Calculated properties

Within r²SCAN, SrMgSn2Se4 [Cmmm] (-1.5% biaxial strain in the (100) plane) is found to have a volume of 26 A^3/atom.
tetragonal HfTiSn4Al6 [I-42m] was studied in HSE, where its volume equals 20 A^3/atom.
Within r²SCAN, orthorhombic gallium vanadate [Cmcm] (uniaxial [100] strain of -0.75%) is found to have a volume of 12 A^3/atom.
Within GGA-PBEsol, orthorhombic RhSn2 [Cmce] (uniaxial [100] strain of -1%) is found to have a volume of 20 A^3/atom. As measured, unstrained RhSn2 (I4/mcm) has a volume of 19.25 Å³/atom (diffraction).
orthorhombic Y4SiGeTe2 [Imma] (Imma chemical order, 62% hetero-pairs) was studied in PET-OMAD-S (machine-learned potential), where its volume equals 26 A^3/atom.
CoMn [Pnma] was studied in r2SCAN+rVV10, where its volume equals 10 A^3/atom.
orthorhombic Zr4In2AlGa [Cmmm] ((001) plane strained biaxially by -2%) was studied in HSE, where its volume equals 20 A^3/atom.
Within MS-B86bl, trigonal CdHgSSe [P3m1] is found to have a volume of 28 A^3/atom.